DFT (PBEsol) run on Mg2Si2P2SbAs [P1] finished: volume = 23.3 Å^3/atom
DFT (PBEsol) run on rhombohedral Ba2 Cu1 Mg1 [No. 160] finished: volume = 39.1 Å^3/atom
SevenNet-l3i5 (machine-learned potential) run on Zn5S4Se [R3m] finished: volume = 20.9 Å^3/atom
HSE06+D3(BJ) run on orthorhombic Br2 I1 La1 [No. 36] finished: volume = 32.6 Å^3/atom
PET-OMAD-S+D3(BJ) (machine-learned potential) run on I8BrCl3 [P1] finished: volume = 34.6 Å^3/atom
MACE-MPA-0 (machine-learned potential) run on tetragonal Al3 Co1 Ni1 Ru1 [No. 99], +1% equibiaxial strain in (110) finished: volume = 12.6 Å^3/atom
DFT (r2SCAN) run on rhombohedral BaTiO3, +1% equibiaxial strain in (10-10) finished: volume = 13.2 Å^3/atom; vs lab value: unstrained BaTiO3 (R3m): volume = 12.84 Å³/atom (diffraction)
MS1 run on cubic Li3 Tl1 [No. 225], +1% equibiaxial strain in (111) finished: volume = 18.1 Å^3/atom; vs lab value: unstrained Li3 Tl1 (Fm-3m): volume = 18.55 Å³/atom (diffraction)
PET-OMat-S (machine-learned potential) run on rhombohedral Al2 As1 In3 N4 [No. 160], -3% equibiaxial strain in (10-10) finished: volume = 15.6 Å^3/atom
hybrid DFT (HSE06) run on Mn2CoGe [F-43m], -2% biaxial strain in the (001) plane (remark: doubtful: the run may have ended in a false, metastable or unconverged electronic or spin state) finished: volume = 13.4 Å^3/atom
DFT (PBEsol) run on TiMoNi [Fmmm] finished: volume = 13.9 Å^3/atom
AM05 run on monoclinic Cd1 Mg2 Te4 Zn1 [No. 6], +1.2% equibiaxial strain in (001) finished: volume = 33.7 Å^3/atom
HSEsol+SOC run on orthorhombic Be1 Hg1 Mg1 S3 [No. 44], -4.5% equibiaxial strain in (001) finished: volume = 19.2 Å^3/atom
PET-MAD-S 1.6 (machine-learned potential) run on rhombohedral Ga1 Sb1 [No. 166], +1% strain applied along the [0001] axis finished: volume = 29.2 Å^3/atom
DFT (r2SCAN) run on monoclinic Fr2 H6 K3 Rb1 [No. 8] finished: volume = 27.1 Å^3/atom
AM05 run on orthorhombic Ag1 Cu1 Sc2 [No. 63] finished: volume = 18.1 Å^3/atom